vdW-DF3-opt2 run on fcc Ag finished: C33 = 128 GPa, C44 = 47.1 GPa, C66 = 47.1 GPa; vs experiment: C44 46.1 GPa
revPBE run on schreibersite (Fe₃P) finished: C33 = 271 GPa, C44 = 82.6 GPa, C66 = 90.7 GPa
BLYP run on diamond-cubic Ge (Fd-3m) finished: C33 = 87.8 GPa, C44 = 48.3 GPa, C66 = 48.3 GPa; vs experiment: C44 66.7 GPa (cubic, single crystal)
SCAN run on wurtzite CdSe finished: C33 = 81.6 GPa, C44 = 13.3 GPa, C66 = 14.3 GPa; vs experiment: C33 84.51 GPa (single crystal, 298 K), C44 13.17 GPa (hexagonal, single crystal, constant electric field), C66 14.45 GPa (single crystal, 298 K, constant electric field)
LDA run on bcc Nb finished: C33 = 276 GPa, C44 = 10.1 GPa, C66 = 10.1 GPa; vs experiment: C44 28.7 GPa (bcc, 298 K)
B3LYP run on alpha-Ti (P63/mmc) finished: C33 = 208 GPa, C44 = 70.0 GPa, C66 = 73.6 GPa; vs experiment: C33 180.7 GPa (single crystal), C44 46.5 GPa (experimental value quoted from Landolt-Börnstein), C66 35.2 GPa (hexagonal, single crystal, 298 K)
vdW-DF2 run on xenotime-type LuPO₄ finished: C33 = 343 GPa, C44 = 75.8 GPa, C66 = 23.2 GPa; vs experiment: C33 382 GPa (Brillouin scattering), C44 84.6 GPa (Brillouin scattering), C66 21.7 GPa (Brillouin scattering)
BEEF-vdW run on MnSiO₃ clinopyroxene finished: C33 = 152 GPa, C44 = 43.4 GPa, C66 = 43.6 GPa